DFT results

formula  symmetry  case  functional  remark  result  measured
AcSCl  F-43m  -  r2SCANh  -  calculated widest DOS gap near the Fermi level E_F 4.748 eV; calculated energy gap between occupied and unoccupied states 4.748 eV  -
InGa4Al3P8  Pm  -  DFT-HSE06  -  calculated widest DOS gap near the Fermi level E_F 2.269 eV; calculated energy gap between occupied and unoccupied states 2.269 eV  -
FrKCl2  R-3m  neutral K interstitial, 28-atom cell  DFT (LDA)  -  calculated widest DOS gap near the Fermi level E_F 3.976 eV; calculated energy gap between occupied and unoccupied states 0.000 eV  -
Cd4HgS4Se  P1  -  r2SCAN+D3(BJ)-ATM  -  calculated widest DOS gap near the Fermi level E_F 0.962 eV; calculated energy gap between occupied and unoccupied states 0.962 eV  -
CdSe  R3m  neutral Se vacancy (site 1 of 3), 24-atom cell  DFT-PBEsol  -  calculated widest DOS gap near the Fermi level E_F 1.184 eV; calculated energy gap between occupied and unoccupied states 1.184 eV  undoped CdSe (P63mc): band gap 1.7 eV (bulk)
KNaMg2P2  P4mm  Te substituting for P (site 2 of 2), 1 in 8  r2SCAN+D4  doubtful: the moment doesn't fit the electron count, so bands are partly filled on this k-mesh  calculated widest DOS gap near the Fermi level E_F 1.751 eV; calculated energy gap between occupied and unoccupied states 0.000 eV  -
Ga3AlN4  Pmm2  O substituting for N (next to 1 Al and 3 Ga), 1 in 16  DSH  -  calculated widest DOS gap near the Fermi level E_F 3.321 eV; calculated energy gap between occupied and unoccupied states 0.000 eV  Al0.25Ga0.75N (alloy): optical gap 4.2 eV (film, nanostructure, 10 K, approximate absorption edge, waveguide layer in GaN quantum dot heterostructure, photoluminescence excitation)
K2LiGaAs2  Cmce  -  r2SCANh  -  calculated widest DOS gap near the Fermi level E_F 1.714 eV; calculated energy gap between occupied and unoccupied states 1.714 eV  -
GeSe2  I-42d  -  r2SCANh  -  calculated widest DOS gap near the Fermi level E_F 2.662 eV; calculated energy gap between occupied and unoccupied states 2.662 eV  GeSe2 (P21/c): band gap 2.74 eV (at an unstated temperature)
BaPbSn2O6  Pmm2  neutral Ba interstitial, 40-atom cell  MVS  -  calculated widest DOS gap near the Fermi level E_F 1.308 eV; calculated energy gap between occupied and unoccupied states 0.000 eV  -
FrRb2Ag3As2  R-3m  -  DFT-r2SCAN  -  calculated widest DOS gap near the Fermi level E_F 1.548 eV; calculated energy gap between occupied and unoccupied states 1.548 eV  -
elpasolite-type K2LiFeF6  Fm-3m  neutral Li-on-Fe antisite, 40-atom cell  DD-RSH-CAM  -  calculated widest DOS gap near the Fermi level E_F 7.534 eV; calculated energy gap between occupied and unoccupied states 0.000 eV; total magnetization of the cell 13 μB; maximum spin magnetic moment on a single atom 4.235 μB  -